Q: What does OFR2 give for AuAg6 (R-3m) (at p = 7.5 GPa)?
A: The theoretical band gap is 0.00 eV.

Task: estimate the hybrid DFT (HSE06) result for HgSe (P3221) (+2.4% [1-100] uniaxial strain, lateral dimensions fixed).
Answer: theoretical band gap 2.13 eV
In experiments on unstrained HgSe (F-43m), the band gap is 0.0 eV (zero-gap material).

Task: estimate the HSEsol result for AgCuIn2S4 (Ama2).
Answer: theoretical band gap 0.44 eV

Task: estimate the DFT-PBEsol result for Ba2CaMoO6 (C2/m).
Answer: theoretical band gap 2.19 eV

Q: What does PBEsol+DMFT give for Pt2CoSi (Fmmm)?
A: The theoretical band gap is 0.00 eV.

Q: What does TASK give for Na2Ba2UO2S4 (P-1) (+3.6% uniaxial strain parallel to [001])?
A: The theoretical band gap is 1.79 eV.

Q: What does DFT (LDA) give for Hf2Zr3Se4Te6 (Cm) (-4.5% uniaxial strain parallel to [100])?
A: The theoretical band gap is 0.00 eV.

Task: estimate the HSE06+D3 result for C12H4P2Se2 (P-1).
Answer: theoretical band gap 1.39 eV

Q: What does HSE03 give for Ni2Cu4Al (R3m)?
A: The theoretical band gap is 0.00 eV.

Task: estimate the HSE06@PBE result for Hf2GeSiO8 (I-4).
Answer: theoretical band gap 6.57 eV

Task: estimate the hybrid DFT (HSE06) result for ZnHg2SSe2 (P3m1).
Answer: theoretical band gap 0.00 eV

Q: What does DFT (LDA) give for Li3SbS4 (I4/mmm) (at p = 1.5 GPa)?
A: The theoretical band gap is 0.00 eV.

Task: estimate the r2SCANh result for CsRbPdSe2 (C2/m) (C2/m configuration, 71% heteroatomic pairs).
Answer: theoretical band gap 1.79 eV

Task: estimate the hybrid DFT (HSE06) result for WCu7 (Fm-3m) (on the lattice of WCo7).
Answer: theoretical band gap 0.00 eV

Q: What does hybrid DFT (HSE06) give for BaSrZnBi2 (Cmc21)?
A: The theoretical band gap is 0.42 eV.

Task: estimate the GW (G₀W₀@r2SCAN) result for Pb2Cd4Se3Te3 (Cm) (at p = 3 GPa).
Answer: theoretical band gap 1.58 eV

Task: estimate the vdW-DF-cx result for CuMoFe2Pt4 (P4/mmm) (biaxially strained by -0.75% in the (001) plane).
Answer: theoretical band gap 0.00 eV

Q: What does hybrid DFT (HSE06) give for CaAgPb2 (P4/nmm)?
A: The theoretical band gap is 0.00 eV.

Task: estimate the r2SCAN+D3(BJ) result for Ti8SnGeN4O2 (Imm2) (biaxially strained by -2.4% in the (001) plane).
Answer: theoretical band gap 0.00 eV

Task: estimate the MS0 result for Cu2B2SSe3 (Pc).
Answer: theoretical band gap 1.76 eV

Q: What does TM give for Rh (+2.4% [111] uniaxial strain, lateral dimensions fixed)?
A: The theoretical band gap is 0.00 eV.
In experiments on unstrained Rh (Fm-3m), the band gap is 0 eV (a metal, no gap).

Task: estimate the hybrid DFT (HSE06) result for MgZn4STe4 (I-4m2) (+3% uniaxial strain parallel to [110]).
Answer: theoretical band gap 2.15 eV

Task: estimate the hybrid DFT (HSE06) result for BaSrCa2P2O (I4mm).
Answer: theoretical band gap 1.53 eV

Q: What does r2SCANh give for K7Li5Sb4O16 (P2)?
A: The theoretical band gap is 3.79 eV.

Task: estimate the hybrid DFT (HSE06) result for Hf4InC2Sb (P-6m2) (at 7.5 GPa).
Answer: theoretical band gap 0.00 eV

Task: estimate the hybrid DFT (HSE06) result for MgMn2GeO6 (R3).
Answer: theoretical band gap 2.36 eV

Q: What does DFT (r2SCAN) give for beta′-MoO3 (at p = 4.5 GPa)?
A: The theoretical band gap is 2.21 eV.
In the lab, MoO3 (Pnma) at ambient pressure shows a band gap of 2.9 eV.

Q: What does DFT (r2SCAN) give for Ta3Zr2Fe2 (C2/m)?
A: The theoretical band gap is 0.00 eV.

Q: What does hybrid DFT (HSE06) give for Pt2CuAl4 (I4/mmm) (using the Co2CuAl4 cell parameters)?
A: The theoretical band gap is 0.00 eV.

Q: What does r2SCAN+rVV10 give for MgMnCoPt (P-42m) (+2% biaxial strain parallel to (100), zero out-of-plane strain)?
A: The theoretical band gap is 0.00 eV.

Task: estimate the HISS+SOC result for Zr3TiHf2Ge4 (Amm2).
Answer: theoretical band gap 0.00 eV

Q: What does N12-SX give for Pb2HgSn3S6 (C2/m)?
A: The theoretical band gap is 0.66 eV.